Simulation summary

Formula  Space group  System  Method  Remark  Result  measured
high quartz (silicon dioxide)  -  uniaxial strain ∥ [1-100]: +1.5%  r2SCAN+D3(BJ)  -  volume per atom 13.7 Å³ per atom  unstrained SiO2 (P6222): volume 13.23 Å³/atom (diffraction)
CdCo3O4  No. 167  -  r2SCAN  -  net magnetization 0.00 Bohr magnetons per atom  -
CoNi3Al4  P4/mmm  -  PBEsol  -  lattice constant a 4.039 Å; c 5.701 Å; ρ_calc 6.124 g/cm³; mean NN distance 2.469 Å; shortest Co–neighbor distance in the first coordination shell 2.465 Å; distance from Co to its farthest first-shell neighbor 2.465 Å  -
MoVS4  No. 187  +3% biaxial strain parallel to (0001), zero out-of-plane strain  rev-vdW-DF2  -  net magnetization 0.13 Bohr magnetons per atom  -
CdHgZn6S8  P3m1  +2.25% shear strain between [11-20] and [1-100]  PBEsol  -  hole effective mass mh* harmonically averaged over directions 0.476 m₀; strain energy per atom 0.876 meV/atom; shear component of the stress tensor 0.604 GPa  -
CuHgS2  No. 187  -  PBE+D3(BJ)  doubtful  electronic DOS in a window of about ±0.4 eV centered on the Fermi energy 0.276 states/eV per atom  -
zinc-blende aluminum nitride  -  +1.6% biaxial strain parallel to (110), zero out-of-plane strain  PBE+D3(BJ)  -  average ε∞ 4.651; n_avg (long-wavelength limit, mean over directions) 2.157  unstrained AlN (phase not stated): refractive index 2.2 (single crystal, approximate, nearly constant over 400-600 nm); unstrained AlN (zinc blende, F-43m): electronic permittivity 4.2
CuAu-ordered copper indium sulfide  No. 115  -  PBEsol  -  E_f -0.51 eV per atom  CuInS2 (I-42d): formation enthalpy -0.574 eV per atom (give or take 0.034, from 902 to 1,110 K, by Knudsen-cell mass spectrometry)
LiOH  P4/nmm  -  r2SCAN  doubtful: it includes the strain energy of another functional's geometry  energy difference ΔE with respect to the Cmcm phase -60.73 meV/atom  -
MoSe2  -  sheet, +2.4% uniaxial strain in its plane, at right angles to a shortest lattice vector  TPSS  -  lowest zone-center optical phonon frequency (negative if imaginary) 162.5 cm^-1  -
Cd7S6Se  No. 160  -1.5% (0001) biaxial strain  PW91  -  hole effective mass mh* harmonically averaged over directions 0.386 m₀; strain energy per atom 3.357 meV/atom; mean in-plane normal stress in the tension-positive convention -1.377 GPa  -
ZnSnO2  No. 99  P = 2 GPa  HSE06@PBE  -  calculated energy band gap 1.72 eV  -